Hf2PdSi2 (P4/mbm, tetragonal) was studied in r²SCAN, where its volume equals 16 Å³ per atom.
cobalt arsenide sulfide (P213, cubic) was studied in PBEsol, where its volume equals 14 Å³ per atom. When CoAsS (Pca21) is measured, the volume is 14.49 Å³/atom (diffraction).
Within r²SCAN+D3(BJ), As2Sb2Se3Te3 (P2/m) is found to have a volume of 28 Å³ per atom.
Within EAM (force field), Co2NiPd6 (Fmmm, orthorhombic) (under biaxial strain of +1.5% in the (001) plane) is found to have a volume of 14 Å³ per atom.
C2MgZr3 (P63/mmc, hexagonal) was studied in PBEsol, where its volume equals 17 Å³ per atom.
AuPt2Sr6 (P-31m, trigonal) (under biaxial strain of -1.2% in the (0001) plane) was studied in PET-MAD-S 1.6 (machine-learned potential), where its volume equals 39 Å³ per atom.
Within MS0, MgPtZr (P-62m, hexagonal) is found to have a volume of 19 Å³ per atom.
BaRh3Sn2 (P6/mmm, hexagonal) (under biaxial strain of -1% in the (11-20) plane) was studied in r²SCAN+SOC, where its volume equals 21 Å³ per atom.
C8H4Br2O2 (C2/c, monoclinic) was studied in LDA, where its volume equals 12 Å³ per atom. In experiments on it, the volume is 13.29 Å³/atom (200 K, diffraction).
Fe7Al (I4/mmm) (+2.4% biaxial strain in the (001) plane) was studied in r²SCAN, where its volume equals 12 Å³ per atom.
GeMgSe3Zn (P3m1, trigonal) (P = 1.5 GPa) was studied in HSE06, where its volume equals 20 Å³ per atom.
Within r²SCAN, Sr4Zr3O10 (I4/mmm) (+3% uniaxial strain along [100]) is found to have a volume of 15 Å³ per atom.
Within PBEsol, CoMn5Ni (R3m, rhombohedral) (under biaxial strain of -2% in the (0001) plane) is found to have a volume of 10 Å³ per atom.
MoIr2Co (Ama2) (+1% uniaxial strain along [100]) was studied in PET-OMat-S (machine-learned potential), where its volume equals 14 Å³ per atom.
antimony(V) chloride (P63/mmc, hexagonal) was studied in PET-OMAD-S+D3(BJ) (machine-learned potential), where its volume equals 29 Å³ per atom. Measurements on it find a volume of 32.43 Å³/atom (diffraction).
fcc elemental iron was studied in PBEsol, where its volume equals 10 Å³ per atom. As measured, it has a volume of 11.89 Å³/atom (diffraction).
Within LDA, ordered W0.5Mo0.5S2 (Amm2, orthorhombic) is found to have a volume of 17 Å³ per atom.
Within rev-vdW-DF2, Sr2NiO2Br2 (I4/mmm) (spins alternating (101) planes) is found to have a volume of 20 Å³ per atom.
Al4As4GaSb (Imm2, orthorhombic) (under biaxial strain of +1.5% in the (001) plane) was studied in GFN1-xTB (tight binding), where its volume equals 23 Å³ per atom.
Within r²SCAN+D3(BJ), 6R-tantalum(IV) selenide (R3m, rhombohedral) is found to have a volume of 22 Å³ per atom. Measurements on TaSe2 (P63/mmc) find a volume of 21.75 Å³/atom (diffraction).
Ni3SbSr4 (Pmm2, orthorhombic) was studied in MACE-MPA-0 (machine-learned potential), where its volume equals 28 Å³ per atom.
BaO4Ru (I41/a, tetragonal) was studied in SevenNet-0 (machine-learned potential) (remark: not the ground state), where its volume equals 17 Å³ per atom.
Within PET-OMat-S (machine-learned potential), Au5Cr3 (Cmmm, orthorhombic) (under biaxial strain of -3% in the (001) plane) (remark: not the ground state) is found to have a volume of 17 Å³ per atom.
In3AlP3As (P3m1) (-2.25% biaxial strain in the (0001) plane) was studied in PBEsol, where its volume equals 24 Å³ per atom.
Within r²SCAN, LaRuCrSi2 (I-4m2) is found to have a volume of 18 Å³ per atom.
Ag4AuCuNb2Te8 (I-4m2, tetragonal) (P = 1.5 GPa) was studied in HSE06, where its volume equals 30 Å³ per atom.
Mn4Se2Te3Zn (I-4m2, tetragonal) was studied in PBEsol, where its volume equals 27 Å³ per atom.
PdAu2In2 (P-3m1) was studied in r²SCAN, where its volume equals 21 Å³ per atom.
MoPt2S4Te2 (C2/m, monoclinic) was studied in PET-OMat-S (machine-learned potential), where its volume equals 24 Å³ per atom.
ZrNb6C2N5 (Imm2) was studied in PBEsol, where its volume equals 11 Å³ per atom.
Within PET-OMat-S (machine-learned potential), Ba2Sb2Sr (P-3m1, trigonal) is found to have a volume of 44 Å³ per atom.
Within rev-vdW-DF2, GeInTe3 (P-31m, trigonal) (under biaxial strain of -0.5% in the (0001) plane) is found to have a volume of 32 Å³ per atom.